CoAu₂Cu intermetallic [C2/m] by PET-OMat-S (machine-learned potential) => volume per atom 15.0 Å^3/atom
bcc Nb by DFT (PBE) => volume per atom 18.1 Å^3/atom [experimental value: volume 18.07 Å³/atom (diffraction)]
scandium ruthenium phosphide ScRuP [P6̄2m], -1% biaxial strain in the (0001) plane by PET-OMAD-S (machine-learned potential) => volume per atom 14.4 Å^3/atom
PbZnSSe [P4/mmm] by DFT (PBEsol) => volume per atom 22.3 Å^3/atom
SnBi2Te4 [I-4m2] by GFN1-xTB (tight binding) => volume per atom 30.3 Å^3/atom
WMoSeTe3 [P3m1], +1% biaxial strain in the (0001) plane by rev-vdW-DF2 => volume per atom 24.5 Å^3/atom
TaW intermetallic [P4/nmm] by DFT (PBE) => volume per atom 17.1 Å^3/atom
GeO₃Sn [Amm2] by DFT (PBE) => volume per atom 13.9 Å^3/atom
aluminum scandium indium nitride Al₆ScInN₈ [R3̄m], -1% biaxial strain in the (0001) plane by PET-OMAD-S+D3(BJ) (machine-learned potential) => volume per atom 8.8 Å^3/atom
zirconium nitride Zr₃N [R3̄c], -0.75% biaxial strain in the (0001) plane by PET-OMAD-S (machine-learned potential) => volume per atom 17.3 Å^3/atom
2H-SnS2 [P-3m1], -1.6% biaxial strain in the (0001) plane by BLYP+D3(BJ) => volume per atom 22.1 Å^3/atom
sodium copper niobium oxide Na₂CuNbO₄ [P6̄m2], at 6 GPa by DFT (PBE) => volume per atom 12.6 Å^3/atom
iridium vanadium oxide IrV₃O₆ [R3m] by DFT (PBE) => volume per atom 21.1 Å^3/atom
Ga3Al3As5Sb [P3m1] by r2SCAN meta-GGA => volume per atom 23.8 Å^3/atom
HfO₈SiSn₂ [Cmmm] by DFT (PBE) => volume per atom 11.6 Å^3/atom
lutetium manganese germanide Lu₄Mn₇Ge₆ [Im3̄m] by DFT (PBE) => volume per atom 16.6 Å^3/atom
InSb₃Se₂Te₄ [Cm] by PET-MAD-S 1.6 (machine-learned potential) => volume per atom 31.8 Å^3/atom
strontium chromium rhenium oxide Sr₂CrReO₆ [Fm3̄m] by MACE-MPA-0 (machine-learned potential) => volume per atom 12.4 Å^3/atom
GeLi₂O₆W [R3̄] by DFT-LDA => volume per atom 9.4 Å^3/atom
BCLa [I4mm] by r2SCAN meta-GGA => volume per atom 19.0 Å^3/atom
Zn4GeSiO8 [I-4] by rigid-ion Morse (force field) => volume per atom 11.7 Å^3/atom
nitratine (NNaO₃), at 1.5 GPa by PET-MAD-S 1.6 (machine-learned potential) => volume per atom 11.7 Å^3/atom [experimental value: NNaO3 (R-3c) at ambient pressure: volume 12.48 Å³/atom (293 K, diffraction)]
cesium vanadium molybdenum oxide CsVMo₂O₈ [P3̄m1] by SCAN => volume per atom 18.6 Å^3/atom [experimental value: volume 18.45 Å³/atom (diffraction)]
HfGeSi4N8 [R3m], -1% biaxial strain in the (10-10) plane by GFN1-xTB (tight binding) => volume per atom 9.5 Å^3/atom
MgCd3Zn3Se7 [R3m], +3% biaxial strain in the (0001) plane by DFT-LDA => volume per atom 25.8 Å^3/atom
AuScZn₂ intermetallic [Fm3̄m] by PET-MAD-S 1.6 (machine-learned potential) => volume per atom 16.1 Å^3/atom
Ge₃Si₁₁ [R3m], -1% uniaxial strain along [0001] by Tersoff (force field) => volume per atom 20.4 Å^3/atom
BaO₂STi [P4/mmm] by r2SCAN meta-GGA => volume per atom 16.2 Å^3/atom
hcp Pt [P6₃/mmc] by r2SCAN meta-GGA => volume per atom 15.5 Å^3/atom [experimental value: Pt (Fm-3m): volume 15.08 Å³/atom (diffraction)]
Sr3SnTi2O9 [P-3m1] by rigid-ion Morse (force field) => volume per atom 12.5 Å^3/atom
wurtzite-stannite Cu₂MgSe₄Si, -4.5% uniaxial strain along [100] by PET-OMat-S (machine-learned potential) => volume per atom 22.1 Å^3/atom [experimental value: unstrained Cu2MgSe4Si (Pmn21): volume 21.98 Å³/atom (293 K, diffraction)]
indium chromium iron oxide In₂CrFe₃O₉ [Ama2] by PBE+U => volume per atom 11.8 Å^3/atom